DFT results

[PBEsol] Sc2GaAl2N5 (Imm2): theoretical E_g (direct) = 2.475 eV
[GW (G₀W₀@PBE)] GeC5 (P3m1), +2.4% biaxial strain in (0001), no Poisson relaxation: theoretical band-gap energy = 2.13 eV
[HSE06] InGaAl2N4 (P-42m), pressurized to 5 GPa: theoretical E_g (direct) = 3.155 eV
[PBE] In3BSb4 (Pm): formation energy per atom = 0.16 eV atom⁻¹
[MACE-MPA-0 (machine-learned potential)] SnGeSeTe (R3m), -1.5% (0001) biaxial strain (remark: doubtful: it relaxed to a cell whose proportions differ from the given one's by over 8%): average volume per atom = 28.5 A^3/atom
[HSE06@PBE] CsAgCl2 (P-3m1): theoretical E_g (direct) = 4.195 eV
[PET-OMat-S (machine-learned potential)] TlGaSe2 (I4/mcm): average volume per atom = 27.6 A^3/atom [measured: volume = 26.01 Å³/atom (diffraction)]
[PET-OMat-S (machine-learned potential)] ZrTi2Si2Ge (Cmmm): average volume per atom = 16.4 A^3/atom
[CHGNet 0.3.0 (machine-learned potential)] LaSb2 (Cmcm), +0.5% (001) biaxial strain (remark: doubtful: it relaxed to a cell whose proportions differ from the given one's by over 8%): average volume per atom = 30.3 A^3/atom
[AM05] Ta5MoC3N3 (Imm2) (remark: doubtful: it includes the strain energy of another functional's geometry): formation energy per atom = -0.70 eV atom⁻¹
[PBE] Sn2GeSiO8 (Pmmm), -1.6% [100] uniaxial strain: cell parameter a = 2.983 angstrom, unit-cell edge length b = 6.575 angstrom, unit cell dimension c = 6.604 angstrom, density = 5.975 g/cm^3, ⟨d_NN⟩ = 1.939 angstrom, minimum first-shell distance around Si = 1.876 angstrom
[PBE] YAlN2 (P3m1) (remark: doubtful: it includes the strain energy of another functional's geometry): formation energy per atom = -1.45 eV atom⁻¹
[MACE-MPA-0 (machine-learned potential)] GaBi5 (P-62m): average volume per atom = 30.2 A^3/atom
[LDA] Hf6AlSiC4 (P-6m2): formation energy per atom = -0.91 eV atom⁻¹
[PBE] ScIn2GaO6 (R3), +2.4% biaxial strain in (0001), no Poisson relaxation: ⟨d_NN⟩ = 2.088 angstrom, minimum first-shell distance around Ga = 2.022 angstrom, longest Ga bond length in the first coordination shell = 2.163 angstrom
[GLLB-SC] Mg2Cd4S3Se3 (P3m1), at 4 GPa: electron effective mass m* = 0.20 m₀